DFT results

Ta2WFe in P4/mmm, ferromagnetic (001) planes stacked antiferromagnetically; r2SCAN-L (remark: doubtful: it includes the strain energy of another functional's geometry); energy difference E − E(FM start) 19.56 meV per Fe atom
ScIrCoGe in F-43m, at 15 GPa; SCAN+rVV10; calculated band gap 0.00 eV
CaMg5As4 in P-3m1, +2% biaxial strain in the (0001) plane, other dimensions held; LDA; direction-averaged hole mass mh (harmonic mean) 0.184 m_0; energy difference ΔE with respect to the unstrained lattice 7.826 meV atom⁻¹; half-trace of the in-plane stress tensor (compression negative) 2.842 GPa
TiRh4Zn2Ge in P4/mmm; PET-MAD-S 1.6 (machine-learned potential); elastic stiffness constant C44 81.18 GPa; Hill-averaged Poisson ratio 0.328; polycrystalline longitudinal elastic wave velocity vl 5.235 km s⁻¹; speed of sound (shear waves, polycrystal) 2.651 km s⁻¹; ΘD (elastic) 369.6 K
Pt4Co4Ga in I4/mmm; HSE06; formation energy -0.43 eV atom⁻¹
Gd2CN2O2 in P-3m1; r²SCAN; magnetic moment 2.00 Bohr magnetons per atom
NaAg2ScCl6 in R3; MACE-MPA-0 (machine-learned potential); formation energy -1.50 eV atom⁻¹
TiSn3S6Se2 in C2, under biaxial strain of -1.6% in the (100) plane; r²SCAN; energy difference ΔE with respect to the unstrained lattice 2.878 meV atom⁻¹; half-trace of the in-plane stress tensor (compression negative) -1.172 GPa
Ga5Al3Se7S in P3m1; N12 (remark: doubtful: it includes the strain energy of another functional's geometry); formation energy -0.56 eV atom⁻¹
Pd3AuIn5Sn3 in Cm; r²SCAN; avg. NN distance at the Pd site (8 neighbors) 2.785 Å
LiSeO4 in P-1; r²SCAN; mean atomic volume 12.3 Å³ per atom
HfTi3Sn2 in P-3m1, P-3m1 order with 57% unlike pairs; LDA (remark: doubtful: it includes the strain energy of another functional's geometry); energy relative to the ordered P-6m2 structure -82.15 meV atom⁻¹
ZrV2C2 in Immm; PET-MAD-S 1.6 (machine-learned potential); mean atomic volume 12.5 Å³ per atom
RuAl2B2 in P4/mbm; r²SCAN; elastic stiffness constant C33 394.7 GPa; elastic stiffness constant C44 72.76 GPa; Hill-averaged Poisson ratio 0.263; polycrystalline longitudinal elastic wave velocity vl 8.243 km s⁻¹; speed of sound (shear waves, polycrystal) 4.676 km s⁻¹; ΘD (elastic) 711.1 K
Y6WO12 in R-3; HSE06; calculated band gap 4.48 eV
MgAg2GeSe4 in P1; MS1; electron effective mass 0.10 m_0
Rh5Co in P-3m1, under biaxial strain of -0.5% in the (0001) plane; PBEsol; density of states N(E) averaged over approximately EF ± 0.2 eV 1.265 states/eV per atom; spin polarization around the Fermi energy -6.35 %; highest spin magnetic moment among all atomic sites 1.663 μB; magneto-crystalline anisotropy energy (MAE) per volume (positive values favour an easy axis) 0.131 MJ/m³; orbital moment m_orb of the most strongly magnetic element 0.093 μB; energy difference ΔE with respect to the unstrained lattice 1.445 meV atom⁻¹
Ti2W5 in C2/m, uniaxially strained by -0.8% along [010]; EAM (force field); mean atomic volume 16.3 Å³ per atom
UPtSn in P-62m; PBEsol; density of states N(E) averaged over approximately EF ± 0.2 eV 2.410 states/eV per atom; spin polarization around the Fermi energy 72.34 %; highest spin magnetic moment among all atomic sites 2.199 μB
TiAl5TaRe2 in Cm, at the lattice parameters of TiAl5TaMn2; r²SCAN; average nearest-neighbor distance ⟨dNN⟩ 2.596 Å; avg. NN distance at the Re site (8 neighbors) 2.617 Å
Hf3Ir in Pm-3n; SOGGA; calculated band gap 0.00 eV
Mn2CoSn in F-43m, at 20 GPa; r²SCAN; lattice parameter along the a axis 5.945 Å; theoretical density 9.090 g cm⁻³; average nearest-neighbor distance ⟨dNN⟩ 2.574 Å; minimum first-shell distance around Sn 2.574 Å; d_max from Sn to its first coordination shell 2.574 Å; change in cell volume -12.17 %; vs measured: Mn2CoSn (F-43m) at ambient pressure: a = 6.059 Å (polycrystal, powder XRD)
Mn5In in Cmmm; PBEsol; density of states N(E) averaged over approximately EF ± 0.2 eV 1.009 states/eV per atom; spin polarization around the Fermi energy 1.48 %; highest spin magnetic moment among all atomic sites 3.030 μB
Tl2PbBr4 in C2/m; r2SCAN+rVV10 (remark: doubtful: it includes the strain energy of another functional's geometry); formation energy -1.14 eV atom⁻¹
GaAl3BP5 in R3m, ε_biax = +1% in the (10-10) plane, all other strains zero; PET-MAD-S 1.6 (machine-learned potential); energy difference ΔE with respect to the unstrained lattice 2.740 meV atom⁻¹; half-trace of the in-plane stress tensor (compression negative) 2.226 GPa
SiCl2F3Br in Cmce, under 0.5 GPa; HSE12s+SOC; calculated smallest valence-to-conduction band gap at the same k-point 3.873 eV; direction-averaged hole mass mh (harmonic mean) 2.734 m_0
NbS in P-6m2, uniaxially strained by -0.75% along [1-100]; HISS; mean atomic volume 15.1 Å³ per atom; vs measured: unstrained NbS (P-6m2): volume = 15.55 Å³/atom (diffraction)
BaMg2LaFe in P4/mmm, under biaxial strain of -2% in the (001) plane; TM; density of states N(E) averaged over approximately EF ± 0.2 eV 0.885 states/eV per atom; energy difference ΔE with respect to the unstrained lattice 4.940 meV atom⁻¹; half-trace of the in-plane stress tensor (compression negative) -1.538 GPa
Ca3TiN3 in Cmcm; r²SCAN; density of states N(E) averaged over approximately EF ± 0.4 eV 0.200 states/eV per atom
Pb2Zn2SSe3 in R3m; r²SCAN; formation energy -0.62 eV atom⁻¹
Y4Bi2Se9 in P-1; HSE06+D3(BJ) (remark: doubtful: it includes the strain energy of another functional's geometry); formation energy -1.56 eV atom⁻¹
PuNTe in P4/nmm, +2% biaxial strain in the (001) plane; PBEsol+SOC; magnetic moment 1.03 Bohr magnetons per atom